Within vdW-DF-cx, HfSiC<sub>2</sub> (space group P6<sub>3</sub>mc) (using the TiSiC<sub>2</sub> cell parameters) is found to have a calculated band gap of 0.87 eV.

Within DFT-PBEsol, Mg2ZnO3 (space group P-3m1) (+3% biaxial strain in the (0001) plane, other dimensions held) is found to have a m<sub>e</sub>* of 0.28 m₀.

Within HSE06@PBE, Ge<sub>2</sub>SSe (space group Pmn2<sub>1</sub>) is found to have a calculated lowest direct bandgap of 1.690 eV. When Ge2SSe (alloy, Pnma) is measured, the smallest direct gap is 1.38 eV (polarised absorption and photoreflectance).

Within DFT-PBE, cubic SrF<sub>2</sub> (space group Fm-3m) is found to have an average volume per atom of 16.5 Å3/atom. In experiments on SrF2 (Fm-3m), the volume is 16.26 Å³/atom (diffraction).

orthorhombic TiPd martensite (ε_[010] = +4.5%, uniaxial) was studied in revPBE, where its electronic density of states near the Fermi level (within about 0.2 eV) equals 1.426 states/eV per atom and its average electron speed at the Fermi level equals 2.542 10⁵ m/s.

Within MACE-MPA-0 (machine-learned potential), MgZnO2 (space group R-3m) (+2% uniaxial strain along [0001]) is found to have an average volume per atom of 10.0 Å3/atom.

AgMnF4 (space group P-43m) was studied in revPBE, where its maximum spin magnetic moment on a single atom equals 3.765 Bohr magnetons.

Within DFT (r2SCAN), Cu<sub>4</sub>In<sub>3</sub>Sn (space group Pmm2) is found to have a formation energy from the elements of 0.03 eV per atom.

SiGe (space group P-6m2) (-1.6% uniaxial strain along [11-20]) was studied in PET-OMat-S (machine-learned potential), where its strain energy E<sub>s</sub> equals 2.455 meV atom⁻¹ and its uniaxial stress (tension positive) equals -2.204 GPa.

Within PBE+D3(BJ), 2H-GaS (under biaxial strain of -2.25% in the (0001) plane, other dimensions fixed) is found to have a mean nearest-neighbor separation of 2.316 Å, a shortest S–X distance (X in the first shell) of 2.316 Å and a maximum distance from S to its first-shell neighbors of 2.316 Å.

Within DFT-PBEsol, ScVMnCo (space group P4mm) is found to have an average volume per atom of 13.0 Å3/atom.

Mg3ZnO4 (space group Pm-3m) (-4.5% uniaxial strain along [111], other dimensions held) was studied in rigid-ion Morse (force field), where its strain energy E<sub>s</sub> equals 19.72 meV atom⁻¹ and its uniaxial stress (tension positive) equals -15.25 GPa.

Within DFT-PBEsol, dhcp Al is found to have a cell length a of 2.837 Å, a lattice parameter c of 9.325 Å, a mass density of 2.758 g/cm³, a mean nearest-neighbor separation of 2.837 Å, a shortest Al–X distance (X in the first shell) of 2.837 Å and a maximum distance from Al to its first-shell neighbors of 2.849 Å. As measured, Al (fcc, Fm-3m) has a density of 2.71 g/cm³.

Within PET-OMat-S (machine-learned potential), Y<sub>2</sub>GaN<sub>3</sub> (space group I4/mmm) is found to have a Voigt–Reuss–Hill shear modulus of 97.47 GPa, a modulus of elasticity (Hill average) of 238.4 GPa, a C11 of 274.6 GPa, a C12 of 43.88 GPa, a C13 of 98.02 GPa and a C33 of 265.3 GPa.

TaWN<sub>2</sub> (space group Pmm2) (ε<sub>biax</sub> = +3% in the (010) plane) was studied in DFT-PBE (remark: without LO-TO splitting), where its maximum zone-center phonon frequency (no LO-TO splitting) equals 540 cm-1.

NaSnO<sub>3</sub> (space group P4mm) was studied in SevenNet-0 (machine-learned potential), where its lowest Γ-point phonon frequency excluding acoustic modes (imaginary reported as negative) equals 31.52 cm-1.

Within DFT-PBE, HgZnGaSb<sub>2</sub> (space group P2/m) (pressure: 8 GPa) is found to have an average volume per atom of 22.8 Å3/atom.

Within r2SCAN+D3(BJ)-ATM, SnSi3O8 (space group Immm) (-3% biaxial strain in the (010) plane) is found to have an average volume per atom of 8.4 Å3/atom.

Sr2ZrSnO6 (space group P4mm) was studied in r2SCAN+rVV10, where its formation energy from the elements equals -3.08 eV per atom.

Within DFT-PBEsol, Na<sub>3</sub>Sb (space group Pmm2) (pressure: 1 GPa) (remark: doubtful) is found to have an electronic density of states near the Fermi level (within about 0.2 eV) of 0.208 states/eV per atom and an average electron speed at the Fermi level of 7.055 10⁵ m/s.

Sn3S2Se (space group P-3m1) (on the lattice of Cd3S2Se) was studied in DFT (r2SCAN), where its mean nearest-neighbor separation equals 2.752 Å and its mean distance between the tin site and the 6 closest atoms equals 2.766 Å.

KBiZr<sub>2</sub>O<sub>6</sub> (space group C2/m) was studied in HSE06@PBE, where its calculated band gap equals 4.09 eV.

Within PBE+D3(BJ), W<sub>3</sub>MoSe<sub>4</sub>Te<sub>4</sub> (space group Pmm2) (ε_[001] = -2%, uniaxial) is found to have a m<sub>e</sub>* of 0.55 m₀.

Within DFT (LDA), BiFeO<sub>3</sub> (space group P4mm) (remark: not the ground state) is found to have a net magnetization of 1.00 μB/atom. Experiment gives BiFeO3 (perovskite) a saturation moment per atom of 0.01 μB (in a saturating field, 5 K, weak ferromagnetism of canted antiferromagnet, epitaxial film, SQUID magnetometry).